First-principles data

We ran HSE06 on an isolated sheet of Mo₂SSe₃ and found that its computed electronic band gap is 1.92 eV.

When orthorhombic ZnTiO₂Cl₂ [Pmm2, #25] is calculated with vdW-DF-cx, the orientationally averaged effective hole mass (harmonic average) is 2.270 m_0.

When cubic GeOSe [P2₁3, #198] is calculated with GGA-PBEsol (remark: without LO-TO splitting), the highest phonon wavenumber at q = 0 (without LO–TO splitting) is 414 cm⁻¹.

We ran GGA-PBEsol on Heusler Ni₂CuSn and found that its ρ_calc is 9.718 g cm⁻³, its average distance from each atom to its closest neighbor is 2.552 Å, its lattice parameter a is 5.895 Å and its average of the 8 shortest interatomic distances from the Cu site is 2.552 Å. Measurements on it find a = 5.932 Å (diffraction).

We ran GGA-PBEsol on hexagonal close-packed cadmium (remark: doubtful) and found that its avg. Fermi velocity vF is 14.46 10⁵ m/s.

When Ga4TeSe2S [P3m1] (-1% uniaxial strain along [11-20]) is calculated with PBE+D3(BJ), the strain energy per atom is 0.715 meV per atom and the uniaxial stress (tension positive) is -0.839 GPa.

When tetragonal Bi₂TiAlO₆ [I4/m, #87] is calculated with MACE-MPA-0 (machine-learned potential) (remark: without LO-TO splitting), the highest phonon wavenumber at q = 0 (without LO–TO splitting) is 614 cm⁻¹.

We ran r²SCAN on PdNi3Si4 [Pm] and found that its lattice parameter a is 5.259 Å, its b lattice parameter is 3.345 Å, its lattice parameter c is 5.756 Å, its ρ_calc is 6.475 g cm⁻³, its average distance from each atom to its closest neighbor is 2.300 Å and its conventional unit cell angle β is 90.28 degrees.

We ran HSE06 on gamma-MgH2 [Pbcn] (+1% biaxial strain in the (001) plane) and found that its computed electronic band gap is 4.84 eV.

We ran PET-MAD-S 1.6 (machine-learned potential) on CdZnS2 [P-4m2] and found that its incompressibility is 67 GPa.

We ran GGA-PBE on orthorhombic BaTiO₃ (barium titanate) [Amm2, #38] (-1.5% equibiaxial strain in (010)) and found that its atomic volume is 13.2 Å³ per atom. Measurements on unstrained BaTiO3 (Amm2) find a volume of 12.87 Å³/atom (diffraction).

When trigonal In₂AlSb₂As [P3m1, #156] (+1.2% equibiaxial strain in (0001)) is calculated with GGA-PBEsol, the lattice parameter a is 4.471 Å, the lattice parameter c is 10.70 Å, the ρ_calc is 5.154 g cm⁻³, the average distance from each atom to its closest neighbor is 2.646 Å, the shortest Sb–neighbor distance in the first coordination shell is 2.708 Å and the largest Sb–ligand distance in the first coordination shell is 2.811 Å.

We ran GFN1-xTB (tight binding) on monoclinic ZrWS₄ [P2/m, #10] (P = 0.5 GPa) (remark: doubtful: it relaxed to a cell whose proportions differ from the given one's by over 8%) and found that its atomic volume is 18.8 Å³ per atom.

We ran GGA-PBE on tetragonal Sr₂ZrTiO₆ [P4/mmm, #123] and found that its E_form is -3.20 eV/atom.

We ran PBE+U on orthorhombic CaScMn₂O₆ [Pmn2₁, #31] and found that its atomic volume is 10.8 Å³ per atom.

When orthorhombic HFeSe₂ [Pnnm, #58] is calculated with LDA, the largest Se–ligand distance in the first coordination shell is 1.699 Å.

We ran GGA-PBE on anatase hafnium oxide and found that its electron effective mass is 0.60 m_0.

We ran SevenNet-l3i5 (machine-learned potential) on Ga3AlO6 [R3] and found that its atomic volume is 9.7 Å³ per atom.

When NaCl-type vanadium monohydride is calculated with r²SCAN, the density of states within about 0.2 eV of the Fermi energy is 0.766 states/eV per atom and the avg. Fermi velocity vF is 2.865 10⁵ m/s.

We ran GGA-PBEsol on K [Fm-3m] and found that its incompressibility is 4 GPa. When K (Im-3m) is measured, the bulk modulus is 3.2 GPa (experimental value quoted from Kittel's table).

When tetragonal Zr₂CN [P4/mmm, #123] (+0.75% axial strain in the [100] direction) is calculated with LDA, the electronic density of states at the Fermi level N(EF) is 0.244 states/eV per atom and the avg. Fermi velocity vF is 7.943 10⁵ m/s.

When tetragonal NaSn₂ [I4/mmm, #139] (at the lattice parameters of NaIn₂) is calculated with MACE-MPA-0 (machine-learned potential), the lowest q = 0 optical phonon frequency ν_opt (minus sign if imaginary) is 47.65 cm⁻¹.

We ran GGA-PBEsol on rhombohedral ScInN₂ [R3̄m, #166] (-1.2% equibiaxial strain in (0001)) and found that its atomic volume is 11.6 Å³ per atom.

When monoclinic CoNi₃SiPb₃ [Pm, #6] is calculated with MACE-MPA-0 (machine-learned potential) (remark: doubtful: it relaxed to a cell whose proportions differ from the given one's by over 8%), the lowest q = 0 optical phonon frequency ν_opt (minus sign if imaginary) is 43.99 cm⁻¹.

When AlBP2 [P1] (Cm order) is calculated with PET-OMat-S (machine-learned potential), the total-energy difference E − E(ordered P3m1) is -47.31 meV per atom.

We ran GGA-PBEsol on tetragonal WCo₃PtNi₃ [P4̄m2, #115] and found that its density of states within about 0.2 eV of the Fermi energy is 1.079 states/eV per atom, its spin polarization near EF is -42.95 % and its max. atomic spin moment ms is 0.913 Bohr magnetons.

When rhombohedral ZnTlGaO₄ [R3m, #160] (P = 3 GPa) is calculated with GGA-PBEsol, the computed electronic band gap is 0.45 eV.

We ran LDA on hexagonal Ta₂NbN₃ [P6̄, #174] (remark: doubtful: it includes the strain energy of another functional's geometry) and found that its E_form is -1.78 eV/atom.

When β-mercury sulfide [F4̄3m, #216] is calculated with rVV10, the atomic volume is 27.4 Å³ per atom. Measurements on it find a volume of 25.05 Å³/atom (diffraction).

When orthorhombic W₃Nb₃PtAg [Pmmm, #47] is calculated with LDA, the density of states within about 0.2 eV of the Fermi energy is 0.956 states/eV per atom.

When orthorhombic SiCN₂H₅BrCl₂ [Pmm2, #25] (P = 0.5 GPa) is calculated with LDA, the orientationally averaged effective hole mass (harmonic average) is 0.203 m_0.

We ran BLYP on LaAgO2 [P63/mmc] and found that its atomic volume is 20.5 Å³ per atom.